Computed values

* MoO₃ (molybdenum oxide) [P-42₁m, no. 113]: hybrid DFT (HSE06) E_onset (α = 10 μm⁻¹) 3.542 eV, spectral reflectance at 589 nm 19.56 %, real refractive index (589 nm) 2.586, imaginary part of the refractive index at 589 nm 0.000, real refractive index (193 nm) 1.287, imaginary part of the refractive index at 193 nm 1.659 [measured: MoO3 (Pnma): refractive index = 2.3]
* Cs₂NiGe₂O₆ [C222₁, no. 20]: PBE+U formation energy from the elements -1.9 eV/atom
* MgIn₂Se₄ (magnesium indium selenide) [P-42m, no. 111]: MACE-MPA-0+D3(BJ) (machine-learned potential) volume per atom 28 Å³ per atom
* CoNi₂Ga intermetallic [P4/mmm, no. 123], -3% biaxial strain parallel to (001): AM05 volume per atom 11 Å³ per atom
* MnGa₂Al₆ intermetallic [P-62m, no. 189]: hybrid DFT (HSE06) volume per atom 16 Å³ per atom
* HfPd5 [Cmmm], on the lattice of MoPd5: DFT-PBEsol calculated bandgap 0.0 eV
* C₃H₃N₇O₃ [P-1, no. 2], +0.8% biaxial strain parallel to (100): r2SCAN+D3(BJ) volume per atom 11 Å³ per atom [measured: unstrained C3H3N7O3 (P-1): volume = 10.86 Å³/atom (150 K, diffraction)]
* CoAgInSb [P2/m]: SevenNet-0 (machine-learned potential) (remark: without LO-TO splitting) ω_max(Γ) 205 cm⁻¹
* Ca₂CdPSb [Cmc2₁, no. 36], -1% uniaxial deformation along [100]: hybrid DFT (HSE06) calculated bandgap 1.4 eV
* CaSO [Imm2]: DFT (r2SCAN) hole effective mass (harmonic mean over directions) 1.220 m0
* ScB₄P₅ [I-4, no. 82]: hybrid DFT (HSE06) formation energy from the elements -0.3 eV/atom
* C₁₀H₂F₄O₂S [P-1, no. 2], P = 2 GPa: r2SCAN+D3(BJ) (remark: doubtful: two programs disagree under rVV10) b 7.844 Å, lattice parameter c 10.30 Å, change in cell volume -10.13 % [measured: C10H2F4O2S (P-1): b = 7.638 Å (single crystal, 120 K, single-crystal X-ray diffraction, on the paper's own axes)]
* Li2BaSiO4 [I-42m], +2% biaxial strain in the (100) plane: DFT-PBEsol median optical excitation energy 10.24 eV, strain energy E_s 3.479 meV per atom, mean in-plane normal stress in the tension-positive convention 2.439 GPa
* B₄BiAsSb₂ [Amm2, no. 38], -0.8% biaxial strain parallel to (001): DFT (r2SCAN) E_onset (α = 10 μm⁻¹) 2.702 eV, spectral reflectance at 589 nm 34.23 %, real refractive index (589 nm) 3.819, imaginary part of the refractive index at 589 nm 0.078, real refractive index (193 nm) 1.869, imaginary part of the refractive index at 193 nm 3.243
* ordered Cd₀.₅Hg₀.₂₅Zn₀.₂₅S [Pm, no. 6], -3% biaxial strain parallel to (001): SevenNet-l3i5+D3(BJ) (machine-learned potential) strain energy E_s 10.10 meV per atom, mean in-plane normal stress in the tension-positive convention -2.260 GPa
* Na₃MnCl₅ (sodium manganese chloride) [I4/mcm, no. 140]: hybrid DFT (HSE06) magnetic moment 0.6 μB/atom
* La₃Rh₂ZnGa₂ intermetallic [Ima2, no. 46]: DFT-PBEsol formation energy from the elements -0.6 eV/atom
* ZnCN2 [P63/mmc]: DFT (r2SCAN) (remark: doubtful) CBM effective mass 0.49 m0
* BaSrAu2Sn [C2], Imm2 order with 100% unlike pairs: rev-vdW-DF2 density of electronic states g(E) within roughly 0.4 eV on either side of the Fermi level 0.411 states/eV per atom
* ZrNbPt12Sb2 [I4/mmm]: PET-OMat-S (machine-learned potential) lowest optical phonon frequency at Γ (imaginary shown as negative) 36.00 cm⁻¹
* MgGa₂Se₂S₂ [C2, no. 5]: hybrid DFT (HSE06) formation energy from the elements -1.0 eV/atom
* Sr₃IrO₆ (strontium iridium oxide) [Fm-3m, no. 225]: DFT (r2SCAN) formation energy from the elements -2.2 eV/atom
* HT-TiPtGe [Pnma], -2.25% biaxial strain in the (001) plane: mTASK (remark: doubtful: the average over energy may be far from the value at the Fermi level itself, and can even change the other way) density of electronic states g(E) within roughly 0.4 eV on either side of the Fermi level 0.306 states/eV per atom
* K₃MnCl₅ (potassium manganese chloride) [I4/mcm, no. 140]: r2SCAN+rVV10 maximum atom-resolved spin moment 4.363 Bohr magnetons